Simulation summary

MgBeZnTe3 (space group P3m1, #156) / HSE06 / calculated minimum direct band gap: 2.797 eV
LaScO3 (space group P-6m2), (11-20) surface, 11.9 Å film / HISS / calculated minimum direct band gap: 3.125 eV [experimental value: bulk LaScO3 (Pnma): band gap 6.0 eV (onset of optical conductivity)]
ZnInAsTe (space group R3m, #160), (11-20) surface plane, d_slab = 4.3 Å / r2SCAN / calculated minimum direct band gap: 2.148 eV
K3NbSe2Te2 (space group Fmm2) / HISS / calculated minimum direct band gap: 2.256 eV / hole eff. mass (directional harmonic avg.): 0.762 mₑ
Tl2O2ClBr (space group Pmm2), sheet, 2 layers / rVV10 / calculated minimum direct band gap: 0.518 eV
ordered Cd0.25Zn0.75S0.75Te0.25 (space group Cm, #8), (010) surface plane, d_slab = 5.9 Å / HSE12s / calculated minimum direct band gap: 3.095 eV
AuAlS2 (space group R-3m), (11-20) surface, 12.3 Å film / r2SCAN / calculated minimum direct band gap: 2.292 eV
ordered In0.5Ga0.5S0.5Se0.5 (space group Pmn21, #31), (100) surface plane, d_slab = 3.9 Å / LDA / calculated minimum direct band gap: 1.267 eV
MgZn4S4Te (space group R3m) / LDA (remark: doubtful: the gap is so narrow that the bands may be crossed or inverted) / calculated minimum direct band gap: 0.144 eV
SrAl2Ge2O8 (space group P-3, #147) / sX-LDA / calculated minimum direct band gap: 5.578 eV
RbAuC2 (space group P4/mmm), (110) surface, 9.5 Å film / r2SCAN / calculated minimum direct band gap: 2.231 eV
RbKCdO2 (space group I4mm) / WC / calculated minimum direct band gap: 1.619 eV
KBiS2 (space group P-3m1, #164) / sX-LDA / calculated minimum direct band gap: 2.073 eV [experimental value: KBiS2 (alloy, Fm-3m): band gap 1.23 eV (diffuse reflectance)]
Sn2Se3 (space group R-3c), (0001) surface, 13.0 Å film / vdW-DF-cx / calculated minimum direct band gap: 0.314 eV
Na3H2I, slab model of the (100) surface, slab thickness of about 9 Å, indexed in the ordered cell, Na atoms nearest the surface replaced with Ag / r2SCAN / calculated minimum direct band gap: 2.795 eV
Ag2GeTe3 (space group Cmc21, #36), (010) surface plane, d_slab = 3.8 Å / r2SCAN / calculated minimum direct band gap: 1.405 eV
Na2ThF6 (space group P321), (10-10) surface, 20.7 Å film / HSE06 / calculated minimum direct band gap: 8.640 eV
ordered Mg0.4Cd0.6S0.2Se0.8 (space group R3m, #160), (11-20) surface plane, d_slab = 4.2 Å / HISS / calculated minimum direct band gap: 3.644 eV
Mg3BN3 (space group P63/m, #176), (0001) surface plane, d_slab = 4.5 Å / sX-LDA / calculated minimum direct band gap: 2.721 eV
SnPtO4 (space group Cmmm), (100) surface, 16.3 Å film / HSEsol / calculated minimum direct band gap: 1.078 eV
BeCd3Te4 (space group I-42m), (100) surface, 12.5 Å film / HSEsol / calculated minimum direct band gap: 1.438 eV
GaAl3BAs5 (space group Imm2, #44), (100) surface plane, d_slab = 3.9 Å / HSE06 / calculated minimum direct band gap: 2.093 eV
Zr2TiO6 (space group P42/mnm, #136), (101) surface plane, d_slab = 8.5 Å / HSE06 / calculated minimum direct band gap: 5.545 eV
CsLiTlBi (space group R3m, #160) / r2SCAN / calculated minimum direct band gap: 0.971 eV
Mg2SeTe (space group I-42d), (110) surface, 8.8 Å film / optB86b-vdW / calculated minimum direct band gap: 2.563 eV
ordered AlAs0.4Sb0.6 (space group R3m, #160), (11-20) surface plane, d_slab = 8.4 Å / LDA / calculated minimum direct band gap: 1.206 eV
SrRhO6I (space group P312, #149) / r2SCAN / calculated minimum direct band gap: 2.327 eV
YScInN3 (space group Pmmn, #59), (010) surface plane, d_slab = 11.8 Å / LAK / calculated minimum direct band gap: 1.982 eV
CsTlZn2Sb2 (space group P-3m1, #164), (11-20) surface plane, d_slab = 11.3 Å / HISS / calculated minimum direct band gap: 0.998 eV
ScSbO4 (space group P21/c), (001) surface, 13.2 Å film / SCAN+rVV10 / calculated minimum direct band gap: 2.613 eV
BaPdO3 (space group P63mc, #186), (10-10) surface plane, d_slab = 14.7 Å / HSE06 / calculated minimum direct band gap: 3.527 eV
ZrSn2S2Se4 (space group Cm, #8), 2D sheet, N = 2 layers / HSE06+D3 / calculated minimum direct band gap: 1.637 eV